PBEsol predicts that BiCu$_{3}$S$_{3}$ (#148) (-1.6% biaxial strain parallel to (0001)) has a volume of 17.7 Å³/atom. Experiment gives unstrained BiCu3S3 (P212121) a volume of 19.26 Å³/atom (diffraction).
rSCAN gives a two-dimensional structure of ClCu an ionization energy of 5.83 eV.
PET-OMAD-S (machine-learned potential) predicts that CdP2 (I4122) has a volume of 21.8 Å³/atom. As measured, CdP2 (Pna21) has a volume of 23.07 Å³/atom (diffraction).
WC predicts that Ti5NiBSi2 (Amm2) (-1% biaxial strain in the (001) plane) has a density of states within about 0.2 eV of the Fermi level of 0.942 states/eV per atom, an energy relative to the unstrained cell of 2.287 meV/atom and a mean in-plane stress, positive in tension of -2.913 GPa.
r2SCAN predicts that PTa (#187) (at the lattice parameters of MoP) has a density of states within about 0.2 eV of the Fermi level of 0.139 states/eV per atom.
PBE gives Heusler AgAuZn$_{2}$ an elastic constant C44 of 52.13 GPa and a Poisson's ratio (Hill average) of 0.402.
PBE gives S (#154) (remark: doubtful: the cell is unstable against strain in DFT) an elastic constant C11 of -0.55 GPa, an elastic constant C12 of -4.77 GPa, an elastic constant C13 of 0.81 GPa, an elastic constant C33 of 94.79 GPa, an elastic constant C44 of 2.43 GPa and a shear modulus (Hill average) of 4.10 GPa. In the lab, S (orthorhombic, Fddd) shows a shear modulus of 5.3 GPa (single crystal, 298 K, isotropic average).
LDA gives GeHf$_{2}$O$_{8}$Si (#82) (12 GPa) a calculated smallest direct gap of 4.753 eV.